First-principles data

At the HSE06 hybrid DFT level, Y6In2CO [Fm-3m, No. 225] shows a N(E) within ~0.4 eV of E_F of 0.365 states/eV per atom.
At the DFT-LDA level, a (10-10) film of Zr3CoNi2Al3 (about 12 Å thick (on the ordered crystal's own axes)) shows a N(E) within ~0.2 eV of E_F of 0.843 states/eV per atom.
At the HSE03 level, a (100) slab of BaSnNb2O8 [C2/m, No. 12] (d_slab = 9.0 Å) shows an electron affinity (EA) of 4.20 eV.
At the r2SCAN meta-GGA level, Ir4Pt4CuNi5 [P-1, No. 2] shows a net spin moment of 0.48 μB/atom.
According to DFT (PBEsol), In2GaAl2As5 [C2] has a harmonic average of the effective mass of holes over crystal directions of 0.114 m_0, a G_Hill of 34.46 GPa, a Hill Young's modulus E_H of 87.81 GPa, a Poisson's ratio (Voigt–Reuss–Hill average) of 0.274 and an empirical Vickers hardness estimate of 5.204 GPa.
At the GAM level, a (001) slab of LaZn2In [Pmma, No. 51] (d_slab = 15.3 Å) shows a N(E) within ~0.2 eV of E_F of 0.556 states/eV per atom.
At the HSE12s level, RuCu8 [I4/mmm, No. 139] shows a N(E) within ~0.4 eV of E_F of 0.391 states/eV per atom.
At the DFT-LDA level, a substitutional Bi impurity at the Sb site in Sr2Rh5Sb4 [Fmmm, No. 69] (1 in every 12 substituted) (remark: doubtful: it includes the strain energy of another functional's geometry) shows a substitutional energy of 0.84 eV.
At the HSE06 hybrid DFT level, Pb4SnS5 [C2/m, No. 12] shows a computed maximum bandgap in the neighbourhood of the Fermi energy of 0.716 eV and a computed electronic gap between occupied and empty levels of 0.716 eV. In experiments on Pb0.8Sn0.2S (alloy, Pnma), the band gap is 1.22 eV (295 K, diffuse reflectance).
According to DFT-LDA, a nanosheet of BiSbS2I2 [Pmn21, No. 31] (N = 2 layers) has an IP of 5.67 eV.
At the MACE-MPA-0 (machine-learned potential) level, a neutral O-site vacancy (4-fold site) in Sr2IrInO6 [C2/m, No. 12] (30-atom simulation cell, with respect to the elemental phases) shows an energy of formation of 3.02 eV.
At the r2SCAN meta-GGA level, a substitutional Zr impurity at the Ta site in HfTaC2 [R-3m, No. 166] (1 in every 7 substituted) shows a substitutional energy of -0.58 eV.
According to DFT (PBEsol), a substitutional Rh impurity at the Ir site in Y4IrIn [F-43m, No. 216] (1 in every 4 substituted) has a N(E) within ~0.4 eV of E_F of 0.834 states/eV per atom.
According to r2SCAN meta-GGA, Ta substituting for W (12-fold site) in W [Pm-3n] (1 in 32) has a N(E) within ~0.4 eV of E_F of 0.378 states/eV per atom.
According to r2SCAN meta-GGA, a substitutional Li impurity at the Mg site in CaMg2Pt [Pnma, No. 62] (1 in every 16 substituted) has a unit-cell parameter a of 7.900 Å, a b-axis length of 7.930 Å, a c lattice constant of 5.660 Å, an average distance from the impurity site to the 12 nearest atoms of 3.145 Å and a ΔV_atom/V_atom of -0.434 %.
According to r2SCAN+D3(BJ), a substitutional Pb impurity at the Sb site (site 3 of 4) in Sb2S3 (antimony(III) sulfide) [P-1, No. 2] (1 in every 16 substituted) (remark: doubtful: the cells may differ in a second way, such as a distortion that only some of them made, so their differences needn't come from the stated change) has a substitutional energy of 1.02 eV.